Computed values

At the DFT (PBEsol) level, LiRuO3 (Pnma) shows a density of states within about 0.4 eV of the Fermi level of 0.649 states/eV per atom.

At the DFT (r2SCAN) level, PtPd2NiY4As4 (Pm) shows a formation energy of -1.29 eV/atom.

According to DFT (LDA), IrCs4SO3 (Cm) (remark: doubtful: it includes the strain energy of another functional's geometry) has a formation energy of -1.42 eV/atom.

At the WC level, the (010) facet of rubidium palladium oxide (Rb2PdO2) (Cmc21) (16.8 Å thin film) shows an ionization energy of 1.33 eV.

According to HISS, the (100) facet of GaB2P3 (Imm2) (8.4 Å thin film) has an ionization energy of 6.29 eV.

According to DFT (LDA), the (101) facet of titanium zinc antimonide (Ti5ZnSb2) (I4/mcm) (6.9 Å thin film) has a work function of 3.49 eV.

At the DFT (PBEsol) level, CoPt2Ni (Pmm2) shows a Poisson's ratio (Hill average) of 0.327, a longitudinal speed of sound in a polycrystal of 4.876 km/s, a transverse speed of sound in a polycrystal of 2.470 km/s and an elastic Debye temperature of 350.8 K.

According to DFT (LDA), an ultrathin sheet of Bi2PbPo4 (R-3m) (1 monolayer) has a cleavage energy of 0.39 J/m2.

According to DFT (r2SCAN), an O-for-F substitution in cesium rhenium fluoride (CsReF6) (R-3) (sublattice concentration 1/18) has a net spin moment of the cell of 5 μB and a largest spin moment on one atom of 1.648 μB.

According to DFT (PBEsol), the (0001) facet of barium manganese nitride (Ba3MnN3) (P63/m) (5.4 Å thin film) has a surface energy of 0.47 J/m2.

At the DFT (PBEsol) level, O substituting for S in La3Se2S (P-3m1) (1 in 4) shows a density of states within about 0.4 eV of the Fermi level of 0.568 states/eV per atom.

At the DFT (PBEsol) level, an As-for-Se substitution in magnesium aluminum selenide (MgAl2Se4) (P-42m) (sublattice concentration 1/16) shows a net spin moment of the cell of 1 μB and a largest spin moment on one atom of 0.355 μB.

At the PBEsol+D3(BJ) level, Al3Au3SeS5 (Cm) shows an energy of mixing from AuAlS2 and AuAlSe2 in the R-3m structure of 5.304 meV/atom.

According to DFT (r2SCAN), an I-for-Se substitution (3-fold site) in γ-Sr2GeSe4 (sublattice concentration 1/16) has a computed widest gap near the Fermi level of 1.168 eV and a computed gap between filled and empty levels of 0.484 eV. In the lab, undoped Sr2GeSe4 (Ama2) shows a band gap of 2.0 eV (optical).

At the DFT (PBEsol) level, a neutral Mn vacancy (next to 12 Ni) in intermetallic Mn2CoPt2Ni11 (Pmmm) (periodic cell with 32 atoms) shows a mean outward shift of the defect site's first shell of neighbours of -0.035 Å and a largest shift of a host atom of 0.052 Å.

According to GAM, ZrInTe (I4/mmm) (remark: doubtful: it includes the strain energy of another functional's geometry) has a formation energy of -0.15 eV/atom.